{"formula": "BaBe3O4", "sg": "P-62c", "xc": "r2SCAN meta-GGA", "average volume per atom [Å^3/atom]": 10.8}
{"formula": "Cu₂SiS₃", "sg": "Cmc2₁", "xc": "r2SCAN+rVV10", "average volume per atom [Å^3/atom]": 17.2}
{"formula": "MgSbF5", "sg": "P-1", "xc": "r2SCAN+rVV10", "average volume per atom [Å^3/atom]": 13.8}
{"formula": "Y₃Sb₂Te", "sg": "Immm", "xc": "r2SCAN+rVV10", "average volume per atom [Å^3/atom]": 29.4}
{"formula": "Pr₂C₂H", "sg": "P2₁/m", "xc": "r2SCAN meta-GGA", "average volume per atom [Å^3/atom]": 17.4}
{"formula": "tsumoite (BiTe)", "xc": "r2SCAN+D4", "average volume per atom [Å^3/atom]": 35.3, "experiment": "volume = 33.94 Å³/atom (diffraction)"}
{"formula": "NdMnSi", "sg": "P4/nmm", "xc": "r2SCAN meta-GGA", "average volume per atom [Å^3/atom]": 21.0}
{"formula": "AuLaO₂", "sg": "P6₃/mmc", "xc": "HSE06 hybrid DFT", "average volume per atom [Å^3/atom]": 19.3}
{"formula": "Zr3ON", "sg": "R-3", "xc": "r2SCAN meta-GGA", "average volume per atom [Å^3/atom]": 14.4}
{"formula": "Bi₄As₃Se", "sg": "Pm", "xc": "r2SCAN+rVV10", "average volume per atom [Å^3/atom]": 27.7}
{"formula": "Y2B3", "sg": "Cmcm", "xc": "r2SCAN meta-GGA", "average volume per atom [Å^3/atom]": 14.5}
{"formula": "RhBr₃", "sg": "Pnma", "xc": "r2SCAN+U+rVV10", "average volume per atom [Å^3/atom]": 27.3}
{"formula": "YNi2Ga2", "sg": "P4/nmm", "xc": "r2SCAN+rVV10", "average volume per atom [Å^3/atom]": 15.8}
{"formula": "FeBaO₄", "sg": "I4₁/a", "xc": "r2SCAN meta-GGA", "average volume per atom [Å^3/atom]": 15.4, "experiment": "FeBaO4 (Pnma): volume = 15.08 Å³/atom (diffraction)"}
{"formula": "Rb₃TaO₈", "sg": "I4̄2m", "xc": "DFT (PBEsol)", "average volume per atom [Å^3/atom]": 16.6, "experiment": "volume = 16.76 Å³/atom (diffraction)"}
{"formula": "rock-salt KBr", "sg": "Fm-3m", "xc": "r2SCAN+rVV10", "average volume per atom [Å^3/atom]": 35.0, "experiment": "volume = 35.94 Å³/atom (diffraction)"}
{"formula": "Ba3Fe2O6", "sg": "P21/c", "xc": "r2SCAN+U", "average volume per atom [Å^3/atom]": 20.1}
{"formula": "Pd₃Ge", "sg": "I4/mcm", "xc": "r2SCAN meta-GGA", "average volume per atom [Å^3/atom]": 14.9}
{"formula": "CdGe₂I₆", "sg": "P3̄1m", "xc": "r2SCAN+rVV10", "average volume per atom [Å^3/atom]": 35.7}
{"formula": "Ga₂Sr₃O₆", "sg": "Cmce", "xc": "r2SCAN meta-GGA", "average volume per atom [Å^3/atom]": 15.5}
{"formula": "As₅Se₈", "sg": "F4̄3m", "xc": "r2SCAN+rVV10", "average volume per atom [Å^3/atom]": 25.8}
{"formula": "Al₃Co₄Ti", "sg": "R3̄m", "xc": "r2SCAN meta-GGA", "average volume per atom [Å^3/atom]": 11.8}
{"formula": "Ho₂C₂Te", "sg": "C2/c", "xc": "r2SCAN meta-GGA", "average volume per atom [Å^3/atom]": 19.7}
{"formula": "In₃CuP₂Se₂", "sg": "P4̄m2", "xc": "r2SCAN+rVV10", "average volume per atom [Å^3/atom]": 24.9}